AlInO<sub>3</sub> (aluminum indium oxide) (R3c) by LAK → theoretical band gap 3.6 eV
HfV<sub>3</sub>Si<sub>8</sub> (hafnium vanadium silicide) (Amm2), [001] axis strained by +1.5%, remaining dimensions unchanged by DFT-PBE → density of states within about 0.4 eV of the Fermi level 0.543 states/eV per atom
CO<sub>2</sub> (Fd-3m) by TPSS → formation energy -0.2 eV per atom
Ge<sub>2</sub>C<sub>3</sub> (R3m) by rev-vdW-DF2 → density of states within about 0.2 eV of the Fermi level 0.130 states/eV per atom
AsBrCd2 (P3m1, #156) by LAK → theoretical band gap 0.0 eV
BaRu<sub>2</sub>P<sub>2</sub> (barium ruthenium phosphide) (I4/mmm) by DFT-r2SCAN → density of states within about 0.2 eV of the Fermi level 0.325 states/eV per atom
NiSi (nickel silicide) (Pmmn), biaxially strained by +2.4% in the (010) plane by SCAN → density of states within about 0.2 eV of the Fermi level 0.271 states/eV per atom, mean Fermi velocity 6.116 10⁵ m/s
ordered Nb<sub>0.5</sub>Ta<sub>0.5</sub>Si (Amm2) by PET-OMAD-S (machine-learned potential) → formation energy -0.4 eV per atom
In<sub>5</sub>GaS<sub>6</sub> (indium gallium sulfide), freestanding sheet by HSE06@PBE → theoretical smallest direct gap 2.939 eV
Sr<sub>3</sub>Zr<sub>3</sub>In<sub>2</sub>C<sub>2</sub> (strontium zirconium indium carbide) (P-4m2) by DFT-PBEsol → volume 23 Å³ per atom
TiCo (Pm-3m) by DFT-r2SCAN (remark: not the ground state; doubtful) → spin polarisation near the Fermi level 64.40 %
zinc-blende GaN (F-43m) by PET-OMAD-S (machine-learned potential) → transverse speed of sound in a polycrystal 4.049 km/s, elastic Debye temperature 596.0 K [measured: GaN (P63mc): transverse speed of sound 4.44 km/s (from the single-crystal elastic constants); GaN (wurtzite, P63mc): Debye temperature 600 K]
CoNi<sub>3</sub>Ge<sub>2</sub>Si<sub>2</sub> (P4mm) by DFT (LDA) → theoretical band gap 0.0 eV
β-tridymite SiO<sub>2</sub> (P6<sub>3</sub>/mmc), biaxially strained by +0.8% in the (10-10) plane by DFT-PBE → volume 18 Å³ per atom [measured: unstrained SiO2 (P63/mmc): volume 15.23 Å³/atom (diffraction)]
Sn4S3Se5 (Cm), Cm order with 46% unlike pairs by r2SCAN+D3(BJ) (remark: doubtful: it includes the strain energy of another functional's geometry) → formation energy -0.5 eV per atom
Hg<sub>2</sub>ZnS<sub>3</sub> (mercury zinc sulfide) (I-4m2) by DFT-PBEsol → density 6.700 g/cm³, mean distance to the nearest neighbour 2.443 Å, lattice constant a 4.010 Å, lattice constant c 17.35 Å, mean distance from the S site to its 4 nearest neighbours 2.475 Å